According to DFT-r2SCAN, Tl3CrTe3 (P63/m, no. 176) has a volume of 35.0 Å^3/atom.
At the DFT-r2SCAN level, LuOBr (P4/nmm, no. 129) shows a volume of 20.4 Å^3/atom. When it is measured, the volume is 19.73 Å³/atom (293 K, diffraction).
At the r²SCAN+D4 level, monoclinic GeP (C2/m) shows a volume of 21.5 Å^3/atom. In experiments on GeP (C2/m), the volume is 20.75 Å³/atom (90 K, diffraction).
According to DFT-r2SCAN, Lu2BeC2 (I4/mmm, no. 139) has a volume of 14.1 Å^3/atom.
According to DFT-r2SCAN, Ca2Ag3Zn14 (R-3m) has a volume of 16.6 Å^3/atom.
At the r²SCAN+U level, FeF2 (C2/m) shows a volume of 12.7 Å^3/atom. When FeF2 (P42/mnm) is measured, the volume is 12.17 Å³/atom (diffraction).
According to HSE06+D3, SrGeOTeSe (P212121) has a volume of 24.0 Å^3/atom.
At the DFT-r2SCAN level, Na2C2 (I41/acd) shows a volume of 17.7 Å^3/atom. Measurements on it find a volume of 18.12 Å³/atom (diffraction).